First-principles data

## wolframite-type GaTaO4, Ag_Ga, 1 in every 4 substituted
SCAN0 results
remark: doubtful
computed widest gap in the density of states around EF: 2.862 eV
lab value: undoped GaTaO4 (P2/c): band gap = 4.61 eV (powder, diffuse reflectance)

## Cd4SiSe6 (Cc, no. 9)
MS-B86bl results
computed widest gap in the density of states around EF: 1.219 eV
computed HOMO-LUMO energy gap ΔEHL: 1.219 eV
lab value: band gap = 1.74 eV (single crystal, direct, photocurrent quantum yield spectra)

## ZnIn2GeO6 (R3, no. 146), Mg_In (site 1 of 2), 1 in every 8 substituted
r²SCAN results
computed widest gap in the density of states around EF: 2.327 eV
computed HOMO-LUMO energy gap ΔEHL: 0.000 eV

## PbCdBr2I2 (C2/m, no. 12), neutral V_Pb, simulation box of 36 atoms
r2SCAN+D3(BJ) results
remark: doubtful: the moment doesn't fit the electron count, so bands are partly filled on this k-mesh
computed widest gap in the density of states around EF: 2.865 eV
computed HOMO-LUMO energy gap ΔEHL: 0.000 eV

## Sr2InTaO6 (C2/m, no. 12)
GW (G0W0@r2SCAN) results
computed widest gap in the density of states around EF: 5.979 eV
computed HOMO-LUMO energy gap ΔEHL: 5.979 eV
lab value: Sr2InTaO6 (P21/c): band gap = 3.84 eV (powder, diffuse reflectance)

## ScAl2N3 (P3m1, no. 156), neutral V_N (site 6 of 6), simulation box of 48 atoms
r²SCAN results
remark: doubtful: the moment doesn't fit the electron count, so bands are partly filled on this k-mesh
computed widest gap in the density of states around EF: 2.477 eV
computed HOMO-LUMO energy gap ΔEHL: 0.000 eV

## GeSe2 (C2/m, no. 12), P_Se, 1 in every 24 substituted
DD-r2SCANH results
computed widest gap in the density of states around EF: 2.122 eV
computed HOMO-LUMO energy gap ΔEHL: 2.122 eV
total magnetization of the cell: 1 Bohr magnetons
highest spin magnetic moment among all atomic sites: 0.376 Bohr magnetons
lab value: undoped GeSe2 (amorphous): optical gap = 2.2 eV (optical absorption)

## chalcopyrite AgAlS2, Fe_Al, 10% Fe-doped
HSEsol results
computed widest gap in the density of states around EF: 2.029 eV
computed HOMO-LUMO energy gap ΔEHL: 2.029 eV
total magnetization of the cell: 5 Bohr magnetons
highest spin magnetic moment among all atomic sites: 3.856 Bohr magnetons
lab value: undoped AgAlS2 (chalcopyrite, I-42d): band gap = 3.13 eV

## Cs2PtI6 (Fm-3m), neutral Cs interstitial, 36-atom cell
GGA-PBEsol results
computed widest gap in the density of states around EF: 0.492 eV
computed HOMO-LUMO energy gap ΔEHL: 0.000 eV
lab value: undoped Cs2PtI6 (Fm-3m): optical gap = 1.3 eV (powder, UV-vis-NIR with integrating sphere)

## Mg2PN3 (Cmc2_1, no. 36), Nb_Mg, 1 in every 12 substituted
HISS results
remark: doubtful
computed widest gap in the density of states around EF: 2.142 eV
lab value: undoped Mg2PN3 (Cmc21): band gap = 5.0 eV (powder, diffuse reflectance)

## r-BN (R3m, no. 160), neutral B_i, simulation box of 64 atoms
HSE results
computed widest gap in the density of states around EF: 1.878 eV
computed HOMO-LUMO energy gap ΔEHL: 1.878 eV
total magnetization of the cell: 1 Bohr magnetons
highest spin magnetic moment among all atomic sites: 0.181 Bohr magnetons
lab value: undoped BN (3-layer polytype, R3m): optical gap = 5.95 eV (8 K, micro-photoluminescence)

## Ga2Se2Te (I4_1md, no. 109), Sc_Ga, 1 in every 12 substituted
HSE results
computed widest gap in the density of states around EF: 2.535 eV
computed HOMO-LUMO energy gap ΔEHL: 2.535 eV

## Sn2Ge3SeTe4 (Cm, no. 8), neutral V_Te (site 2 of 4), simulation box of 30 atoms
HSE results
computed widest gap in the density of states around EF: 0.221 eV
computed HOMO-LUMO energy gap ΔEHL: 0.221 eV

## HfTi2SiO8 (Cmm2, no. 35), vanadium-on-Ti substitution (site 2 of 2), 1 in every 4 substituted
HSE results
computed widest gap in the density of states around EF: 2.667 eV
computed HOMO-LUMO energy gap ΔEHL: 2.667 eV
total magnetization of the cell: 1 Bohr magnetons
highest spin magnetic moment among all atomic sites: 0.844 Bohr magnetons

## ZrF4 (I4_1/amd, no. 141), Hf_Zr, 1 in every 8 substituted
DD-RSH-CAM results
computed widest gap in the density of states around EF: 11.80 eV
computed HOMO-LUMO energy gap ΔEHL: 11.80 eV

## CsRbK2OI2 (I4mm, no. 107), neutral O_i, simulation box of 35 atoms
HSE results
computed widest gap in the density of states around EF: 2.595 eV
computed HOMO-LUMO energy gap ΔEHL: 2.595 eV

## BaMgTe2O7 (Ama2), Se substituting for O (site 1 of 5), 1 in 28
PBE0-1/3 results
computed widest gap in the density of states around EF: 4.543 eV
computed HOMO-LUMO energy gap ΔEHL: 4.543 eV

## SrP (P-62m)
HSE results
computed widest gap in the density of states around EF: 1.159 eV
computed HOMO-LUMO energy gap ΔEHL: 1.159 eV

## InAsO4 (Cmcm, no. 63)
r²SCAN results
computed widest gap in the density of states around EF: 2.323 eV
computed HOMO-LUMO energy gap ΔEHL: 2.323 eV

## Sr2AlNbO6 (Fm-3m), S substituting for O, 1 in 24
GW (G0W0@r2SCAN) results
computed widest gap in the density of states around EF: 4.346 eV
computed HOMO-LUMO energy gap ΔEHL: 4.346 eV

## KAs2 (C2/m, no. 12)
rev-vdW-DF2 results
computed widest gap in the density of states around EF: 0.320 eV
computed HOMO-LUMO energy gap ΔEHL: 0.320 eV

## ε-InSe, Re-on-Se substitution (site 1 of 2), 1 out of 16
r²SCAN results
computed widest gap in the density of states around EF: 0.549 eV
computed HOMO-LUMO energy gap ΔEHL: 0.549 eV
lab value: undoped InSe (P-6m2): band gap = 1.31 eV (4 K, near-band-edge photoluminescence peak)

## Hf3SiO8 (P-43m), Sb substituting for Si, 1 in 4
HISS results
computed widest gap in the density of states around EF: 3.746 eV
computed HOMO-LUMO energy gap ΔEHL: 1.806 eV
total magnetization of the cell: 1 Bohr magnetons
highest spin magnetic moment among all atomic sites: 0.221 Bohr magnetons

## Mg2Cd3STe4 (Cm, no. 8)
r²SCAN results
computed widest gap in the density of states around EF: 1.709 eV
computed HOMO-LUMO energy gap ΔEHL: 1.709 eV

## Cs2GeAs2 (Ibam), S substituting for As, 1 in 12
DD-PBE0 results
computed widest gap in the density of states around EF: 1.063 eV
computed HOMO-LUMO energy gap ΔEHL: 1.063 eV
total magnetization of the cell: 1 Bohr magnetons
highest spin magnetic moment among all atomic sites: 0.188 Bohr magnetons

## ScMnF5 (C2/c)
r2SCAN+rVV10 results
computed widest gap in the density of states around EF: 3.556 eV
computed HOMO-LUMO energy gap ΔEHL: 3.556 eV

## SrSnS3 (Cmcm, no. 63), Sb_S (5-fold site), 1 in every 18 substituted
CAM-B3LYP results
computed widest gap in the density of states around EF: 3.074 eV
computed HOMO-LUMO energy gap ΔEHL: 3.074 eV
total magnetization of the cell: 1 Bohr magnetons
highest spin magnetic moment among all atomic sites: 0.455 Bohr magnetons

## GdBiO4 (C2/c, no. 15), Sb_Bi, 1 in every 4 substituted
HSE results
remark: doubtful
computed widest gap in the density of states around EF: 2.566 eV

## Hf3ZrO8 (I-42m, no. 121)
HSE results
computed widest gap in the density of states around EF: 6.155 eV
computed HOMO-LUMO energy gap ΔEHL: 6.155 eV

## In4AsSb3 (I-42m, no. 121), neutral Sb_As, simulation box of 32 atoms
PBE0 results
computed widest gap in the density of states around EF: 0.833 eV
computed HOMO-LUMO energy gap ΔEHL: 0.833 eV

## PbCd2STe2 (P3m1, no. 156)
RS-DDH results
computed widest gap in the density of states around EF: 1.668 eV
computed HOMO-LUMO energy gap ΔEHL: 1.668 eV

## FeGa3 (P4_2/mnm, no. 136), In_Ga (3-fold site), 1 in every 24 substituted
HSE results
computed widest gap in the density of states around EF: 0.888 eV
computed HOMO-LUMO energy gap ΔEHL: 0.888 eV